compound & space group & case & theory & valence band maximum below the vacuum level [eV] & measured \\
\hline
Ge2SSe & Cm & (010) surface, 9.6 Å film & PBEsol & 4.70 & Ge2SSe (alloy, Pnma): ionisation energy 5.6 eV (XPS) \\
Rb2S & Pnma & (010) surface, 5.0 Å film & PBE0@PBE & 3.29 & - \\
BNbO4 & I41/amd & (110) surface, 6.7 Å film & PBE0@PBE & 9.46 & - \\
gallium nitride & - & (110)-cut slab, ~11 Å thick, outermost Ga replaced by B & PBE & 6.20 & - \\
InTe & - & sheet & r2SCAN & 5.69 & - \\
monoclinic InAlO$_3$(100) & C2/m, #12 & t$_{film}$ = 6.3 Å & PBEsol & 6.80 & - \\
β-silicon nitride(0001) & - & t$_{film}$ = 4.4 Å & LDA & 6.26 & - \\
orthorhombic magnesium silicon nitride(010) & Pna2$_1$, #33 & t$_{film}$ = 9.7 Å & rev-vdW-DF2 & 5.74 & - \\